DFT results

formula  symmetry  case  method  calculated E_gap [eV]  measured
cubic cadmium selenide  F-43m  (110) plane strained biaxially by +1.6%  evGW0@r²SCAN  1.50  unstrained CdSe (zincblende, F-43m): band gap 1.7 eV (300 K)
orthorhombic La4SbTe3  Cmmm  lattice parameters set to La4AsTe3 values  HSE  0.00  -
tetragonal GaPbV4  P4/mmm  lattice parameters set to V4GaGe values  DFT-LDA  0.00  -
trigonal ordered Mg0.5Zn1.5CuO3  P31m  -  r²SCAN  0.00  -
tetragonal MnNa2SnTe4  P-4  -  HSE  1.52  -
cubic antiperovskite OSiSr3  Pm-3m  -  HSE  0.35  OSiSr3 (Pnma): band gap 0.84 eV (powder, diffuse reflectance)
orthorhombic LaO4Sc2  Cmcm  -  HSE  0.00  -
orthorhombic Mg4Pt2SrY  Amm2  -  HSE03  0.00  -
rhombohedral O3TiV  R3c  -  HSE  1.02  -
monoclinic BiGeS  C2/m  -  r²SCAN  0.00  -
rhombohedral B2FeInO6  R-3  ↑↑↓  LDA+U  1.90  -
hexagonal NpP (neptunium monophosphide)  P-6m2  -  AM05  0.00  -
α-PbO  P4/nmm  +2.25% shear strain between [100] and [001]  HSE  1.89  unstrained PbO (tetragonal, P4/nmm): band gap 1.9 eV (indirect)
orthorhombic As2Ba2Hg  Cmc2_1  -  DFT-LDA  0.00  -
trigonal GaO3Si  P-31m  +2.25% [1-100]/[0001] shear strain  HSE12  5.86  -
orthorhombic ordered MgSb0.5As1.5  Cmc2_1  pressure: 1.5 GPa  HSE  1.19  -
rhombohedral Cl6InNa2Sc  R3  uniaxial strain ∥ [1-100]: +0.75%  GGA-PBEsol  2.54  -
tetragonal Cd2O8STe  P-4m2  -  HSE  3.91  -
MoSnS2Se2  R3m  at 3 GPa  PBEsol+DMFT  0.00  -
rhombohedral ordered CdSe0.5Te0.5  R3m  lattice parameters set to Hg2SeTe values  B1WC  0.99  -
tetragonal CdCrPt2  P4/mmm  uniaxial strain ∥ [110]: +1.2%  HSE  0.00  -
monoclinic CuS2SeSi  C2/m  (001) plane strained biaxially by +2.4%  PBEsol+DMFT  0.00  -
tetragonal Ga3NbTi4  I4/mmm  -  N12-SX  0.00  -
trigonal Co4PdPt  P3m1  -  r²SCAN  0.00  -